Computed values

Calculations on AlSr2Ge (space group No. 38) with r2SCAN yield an electrons per atom (filled shells, Al 3p) of 2.7, a band centre from the Fermi level (filled shells, Al 3p) of -1.58 eV, an electrons per atom (filled shells, Ge 4s) of 1.5, a band centre from the Fermi level (filled shells, Ge 4s) of -8.07 eV, an electrons per atom (filled shells, Ge 4p) of 3.8 and a band centre from the Fermi level (filled shells, Ge 4p) of -1.79 eV.
Calculations on ordered Hf0.5Zr0.5In (space group No. 123) with r2SCAN yield a volume of 21.6 Å³/atom.
Calculations on Cs2AgVSe4 (space group Fddd) with HSE06 yield a calculated least direct gap of 2.23 eV and a calculated band gap with spin-orbit coupling of 2.00 eV.
Calculations on ScCaSb (space group No. 139) with r²SCAN+rVV10 yield a mean interband ε2 from 800 to 2500 nm of 8.2.
Calculations on RhZnCa2O6 (space group No. 12) with r2SCAN yield a nearest neighbours (Rh–O) of 1.92 Å, a nearest neighbours (Zn–O) of 2.03 Å and a nearest neighbours (Ca–O) of 2.30 Å.
With r²SCAN + SOC, we obtain for Ru4VSi3 (space group No. 123) an orbital moments (spins along c, V) of -0.007 μB and an orbital moments (spins along a, V) of -0.016 μB.
Calculations on MnCaF6 (space group No. 12) with r²SCAN+U yield a mean spins with what they induce (Mn) of 3 μB.
With r2SCAN, we obtain for 197Au Mössbauer spectroscopy of AuRhMgY (space group No. 216) a quadrupole splitting (Au) of 0.00 mm/s.
Calculations on Ag5Eu (space group No. 191) with r2SCAN yield a volume of 21.2 Å³/atom. In experiments on Ag5Eu (P6/mmm), the volume is 21.17 Å³/atom (diffraction).
With r2SCAN, we obtain for Zr2RhPt5 (space group Pbam) a states at Fermi level with spin-orbit coupling of 0.45 per eV per atom and a cohesive energy with spin-orbit coupling of 6.33 eV/atom.
Calculations on ScHfCo10 (space group Pmmm) with r2SCAN yield a quadrupole coupling size (Hf) of 2262 MHz and a highest NQR line (Hf) of 485 MHz.
Calculations on β-NiH with r2SCAN yield a nearest neighbours (Ni–H) of 1.84 Å.
Calculations on Cs3BaMn2F9 (space group P-3m1) with r²SCAN+U yield a largest spin moment within a sphere of 4.25 μB.
Calculations on Pd2Ca3P3 (space group No. 63) with r2SCAN yield a volume of 20.1 Å³/atom.
With r²SCAN+rVV10, we obtain for BiMg3Sb (space group No. 156) an electron mass (in the ab plane) of 0.21 m_e and an electron mass (along c) of 0.18 m_e.
With r2SCAN, we obtain for AlCo4Y (space group No. 216) a plasma frequency of 3.20 eV, a rms Fermi velocity of 2.20 ×10⁵ m/s, a resistivity times mean free path of 11.7 ×10⁻¹⁶ Ω m² and a spin polarisation of current of -22 %.